First-principles data

Within LDA, MnSn in P213, no. 198 (on the lattice of MnGe) is found to have a DOS near E_F (about ±0.2 eV) of 0.609 states/eV per atom, a spin polarisation in the vicinity of the Fermi level of 0.36 % and a maximum local spin moment of 2.055 μB.
SrCu2Ge2 in I4/mmm, no. 139 (on the lattice of LaCu2Ge2) was studied in WC, where its DOS near E_F (about ±0.2 eV) equals 0.310 states/eV per atom.
HfGe2SiO8 in Pm was studied in MACE-MPA-0 (machine-learned potential), where its E_form equals -2.44 eV atom⁻¹.
Within PBEsol, a sheet of Mo3WS8 (+0.8% biaxial strain in its plane) is found to have an electron affinity (EA) of 4.28 eV.
Within r2SCAN+D3(BJ)-ATM, V2O5 (vanadium pentoxide) in P-1, no. 2 is found to have a cell volume per atom of 12.8 Å³ per atom. When V2O5 (Pmmn) is measured, the volume is 12.91 Å³/atom (diffraction).
rutile titanium dioxide (+0.5% biaxial strain in the (001) plane) was studied in Buckingham (force field), where its E_strain equals 0.707 meV atom⁻¹ and its mean in-plane stress (negative in compression) equals 2.225 GPa.
TlInS3 in R3m (+2% biaxial strain in the (0001) plane, other dimensions held) was studied in MACE-MPA-0+D3(BJ) (machine-learned potential), where its E_strain equals 7.684 meV atom⁻¹ and its mean in-plane stress (negative in compression) equals 2.637 GPa.
Within PET-OMat-S (machine-learned potential), Cs2SnClI5 in I4mm, no. 107 (at 4 GPa) is found to have a cell volume per atom of 36.6 Å³ per atom.
CdZnO2 in R3m, no. 160 (-1% biaxial strain in the (11-20) plane) was studied in SevenNet-l3i5+D3(BJ) (machine-learned potential), where its E_strain equals 1.368 meV atom⁻¹ and its mean in-plane stress (negative in compression) equals -1.507 GPa.
BaSrNF in R3m was studied in HSE06@PBE, where its theoretical minimum direct band gap equals 2.645 eV.
Within PBEsol, ferruccite (NaBF4) in Cmcm (+1% biaxial strain in the (100) plane) is found to have a cell volume per atom of 12.2 Å³ per atom. Measurements on unstrained NaBF4 (Cmcm) find a volume of 12.11 Å³/atom (diffraction).
Within LAK, Zr2TiGeO8 in Cm, no. 8 (at 15 GPa) (remark: doubtful) is found to have a directionally averaged hole effective mass (harmonic mean) of 5.488 m_e.
MgSnGe2Sb4 in Cm, no. 8 was studied in MACE-MPA-0 (machine-learned potential), where its cell volume per atom equals 26.6 Å³ per atom.
A two-dimensional crystal of NiSb2Te4 (+1% biaxial strain in its plane) was studied in PET-OMat-S (machine-learned potential), where its E_strain equals 1.357 meV atom⁻¹ and its average in-plane stress σ_2D (+ tensile, − compressive) equals 1.003 N/m.
Within r2SCAN+rVV10, beta-manganese dioxide in P42/mnm, no. 136 is found to have a maximum local spin moment of 2.692 μB. When it is measured, the ordered moment is 2.34 μB (for Mn).
Within PBE, Nb2AlC MAX phase in P63/mmc, no. 194 (at 12 GPa) is found to have a lowest zone-center optical phonon frequency (negative if imaginary) of 90.96 cm⁻¹.
CuAu-ordered Ga2PAs in P-4m2, no. 115 was studied in LDA, where its second-order elastic constant C33 equals 126.2 GPa, its second-order elastic constant C44 equals 62.32 GPa, its Poisson's ratio (Hill) equals 0.241, its Vickers hardness H_V from an empirical formula equals 7.489 GPa, its longitudinal wave velocity of the polycrystalline aggregate equals 5.496 km s⁻¹ and its transverse elastic wave velocity in the polycrystal equals 3.208 km s⁻¹.
Within PBE, Ti3N2O3 in Cmc21, no. 36 is found to have a lattice parameter a of 3.757 Å, a b lattice parameter of 9.920 Å, a lattice parameter c of 10.05 Å, a theoretical density of 3.896 g/cm^3, a mean distance to the closest neighbouring atom of 1.932 Å and a distance from oxygen to the closest atom in its first coordination shell of 1.910 Å.
TaNbC2 in Pmm2, no. 25 was studied in PBE, where its cell volume per atom equals 11.6 Å³ per atom.
Within PBE, NiAsS3 in C2/m, no. 12 is found to have a theoretical energy gap of 0.00 eV.
Within PBEsol, InLiO in P4/mmm, no. 123 (-2.25% biaxial strain in the (001) plane) is found to have a lowest zone-center optical phonon frequency (negative if imaginary) of 89.77 cm⁻¹.
Within WC, MgCdZnTe3 in P3m1, no. 156 is found to have a theoretical energy gap of 0.95 eV.
GeSc2SeTe3 in Imm2, no. 44 was studied in PBE, where its cell volume per atom equals 28.0 Å³ per atom.
Within PET-OMAD-S (machine-learned potential), Sc3Al2N5 in C2/m (-3% biaxial strain in the (100) plane) is found to have a cell volume per atom of 9.6 Å³ per atom.
Within PBEsol, FeCo in P-6m2 (on the lattice of TiCo) is found to have a DOS near E_F (about ±0.2 eV) of 1.241 states/eV per atom, a Fermi velocity averaged over the Fermi surface of 2.605 10⁵ m/s, a spin polarisation in the vicinity of the Fermi level of -69.97 % and a maximum local spin moment of 2.784 μB. As measured, unstrained Fe0.5Co0.5 (alloy) has an ordered moment of 2.9 μB (for Fe, neutron diffraction).
RbSrLaTeO6 in F-43m (+1.6% biaxial strain in the (111) plane, other dimensions held) was studied in HSE06@PBE (remark: doubtful: the cells may differ in a second way, such as a distortion that only some of them made, so their differences needn't come from the stated change), where its theoretical minimum direct band gap equals 4.593 eV.
Within r²SCAN, Al3NPAs in P3m1 is found to have an isotropic shear modulus μ (Hill approximation) of 45.30 GPa, a Young's modulus (Voigt–Reuss–Hill average) of 118.0 GPa, a second-order elastic constant C11 of 149.7 GPa, a second-order elastic constant C12 of 75.61 GPa, a second-order elastic constant C13 of 54.63 GPa and a second-order elastic constant C33 of 233.2 GPa.
Within CHGNet 0.3.0 (machine-learned potential), Y2RuMnO6 in Fm-3m, no. 225 is found to have a cell volume per atom of 11.9 Å³ per atom.
Within SevenNet-0 (machine-learned potential), K2PbO3 (potassium plumbate) in Cmcm, no. 63 is found to have a lowest zone-center optical phonon frequency (negative if imaginary) of -97.30 cm⁻¹.
Within PBE, BaSrTa2O6 in P4/mmm, no. 123 (on the lattice of BaSrRu2O6) is found to have a mean distance to the closest neighbouring atom of 2.160 Å and an avg. NN distance at the Ta site (6 neighbors) of 2.002 Å.
Within HSE06, K2TaNbO6 in P4/mmm, no. 123 is found to have a theoretical minimum direct band gap of 3.313 eV.
Within GFN1-xTB (tight binding), InGaAl8P10 in Cm, no. 8 is found to have an isotropic shear modulus μ (Hill approximation) of 34.93 GPa, a Young's modulus (Voigt–Reuss–Hill average) of 89.74 GPa, a Poisson's ratio (Hill) of 0.285, a Vickers hardness H_V from an empirical formula of 5.274 GPa, a longitudinal wave velocity of the polycrystalline aggregate of 6.587 km s⁻¹ and a transverse elastic wave velocity in the polycrystal of 3.614 km s⁻¹.